crystal & symmetry & case & experiment & theory & remark & result \\
\hline
AgLiNb$_{2}$Pd$_{2}$ & #38 & - & - & BEEF-vdW & - & volume per atom 16.5 Å^3/atom \\
antiperovskite InLa$_{3}$O & - & uniaxial [110] strain of +0.75% & - & DFT-PBEsol & without LO-TO splitting & highest optical phonon frequency at Γ 355 cm⁻¹ \\
MgS$_{2}$Se$_{4}$Zn$_{5}$ & #8 & - & - & optB86b-vdW & - & directionally averaged hole effective mass (harmonic mean) 0.336 m0 \\
RuB2-type osmium diboride & - & -1% biaxial strain parallel to (001) & unstrained OsB2 (Pmmn): volume = 9.18 Å³/atom (diffraction) & DFT-PBEsol & - & volume per atom 8.9 Å^3/atom \\
OScSe$_{2}$Y & #129 & - & - & DFT-HSE06 & - & lowest q = 0 optical phonon frequency ν$_{opt}$ (minus sign if imaginary) 27.90 cm⁻¹ \\
Ta$_{4}$TiW & #123 & - & - & DFT-r2SCAN & - & DOS within ~0.2 eV of E$_{F}$ 1.381 states/eV per atom; free-carrier plasma energy averaged over all directions 6.628 eV; in-plane Drude plasma frequency 7.165 eV; Drude plasma energy ħω_p along the c axis 5.397 eV; bulk resistivity × MFP, directional mean 5.631 10⁻¹⁶ Ω m²; ρλ perpendicular to the c-axis 4.745 10⁻¹⁶ Ω m² \\
NPdV$_{3}$ & #221 & - & - & GAM & - & volume per atom 12.3 Å^3/atom \\
Ge$_{2}$LaMgPt & #119 & - & - & WC & without LO-TO splitting & highest optical phonon frequency at Γ 309 cm⁻¹ \\
CuPS$_{3}$ & #136 & - & - & DFT-PBEsol & doubtful & static k value 9.6 \\
chalcopyrite silver gallium telluride & - & +3% biaxial strain parallel to (110) & unstrained AgGaTe2 (chalcopyrite, I-42d): band gap = 1.32 eV (direct) & DFT-PBEsol & - & computed VBM–CBM gap 0.16 eV \\
CaCu$_{2}$In & #225 & - & - & rSCAN & - & DOS within ~0.2 eV of E$_{F}$ 0.439 states/eV per atom; mean carrier speed at the Fermi energy 7.682 10⁵ m/s \\
Cu$_{2}$HgSe$_{4}$Ti & #121 & - & - & DFT (LDA) & - & volume per atom 22.3 Å^3/atom \\